Simulation summary

TaSiC2 (space group P63mc); TPSS; density of states within about 0.2 eV of the Fermi energy: 0.337 states/eV per atom
Fe3NiB2 (space group Cmcm); PET-OMat-S (machine-learned potential); arithmetic mean of the Voigt and Reuss shear moduli: 119.4 GPa; Young's modulus (Voigt–Reuss–Hill average): 305.6 GPa; νH: 0.279; polycrystalline longitudinal sound velocity: 7.137 km s⁻¹; S-wave velocity of the polycrystalline material: 3.950 km s⁻¹; Debye temperature ΘD from the average sound velocity: 630.8 K
L10-ordered FePt, under biaxial strain of +1% in the (001) plane; r2SCAN; V/N: 14.0 Å3/atom; vs lab value: unstrained FePt (P4/mmm): volume = 13.70 Å³/atom (diffraction)
BiSbO4 (space group P21/c), under biaxial strain of -1.5% in the (001) plane; HSE06@PBE; calculated minimum direct band gap: 2.601 eV